| Formula | Space group | Case | Method | Remark | Result | experiment |
|---|---|---|---|---|---|---|
| PbZnBiBr | P-6m2 | - | rev-vdW-DF2 | - | mean atomic volume 29.6 Å3/atom | - |
| GeSi₂O₆ | No. 21 | uniaxially strained by -0.8% along [001] | rigid-ion Morse (force field) | - | strain energy per atom 0.260 meV/atom; uniaxial stress (tension positive) -0.683 GPa | - |
| BaVGe₃O₉ | No. 188 | - | r2SCAN meta-GGA | - | largest local magnetic moment (spin contribution) 0.980 μB | - |
| Ba₂CoNiSe₄ | No. 99 | - | SevenNet-l3i5 (machine-learned potential) | - | G_VRH 16.33 GPa; E_VRH 43.92 GPa; second-order elastic constant C11 78.66 GPa; second-order elastic constant C12 49.67 GPa; second-order elastic constant C13 24.11 GPa; second-order elastic constant C33 76.23 GPa | - |
| chromium trioxide | No. 40 | - | PBE+D3(BJ) | - | mean atomic volume 14.6 Å3/atom | volume 14.71 Å³/atom (diffraction) |
| α-Bi₂SeO₅ | - | -3% equibiaxial strain in (100) | r2SCAN+D4 | - | effective mass of electrons 0.69 m_e | - |
| Au₃CuIn₄ | No. 10 | - | DFT (PBEsol) | - | DOS within ~0.2 eV of EF 0.422 states/eV per atom | - |
| yttrium niobate | No. 115 | - | DFT (PBE) | doubtful: it includes the strain energy of another functional's geometry | ΔEf -2.94 eV/atom | - |